DFT results

A neutral Ni vacancy defect (Vac_Ni) (next to 2 Ge and 10 Ni) in tetragonal Ni8Ge (space group #139) (Ge-rich environment, 27 atoms per supercell) was studied in DFT-r2SCAN, where its formation energy E_f equals 1.1 eV. Within r2SCANh, ilmenite nickel titanate (space group #148) (remark: not the ground state) is found to have a calculated widest band gap in the vicinity of the Fermi level of 3.580 eV, a calculated occupied-unoccupied gap of 3.580 eV and a largest on-site spin moment of 1.716 Bohr magnetons. Experimentally, it has an ordered moment of 2.25 μB (powder, for Ni, neutron diffraction).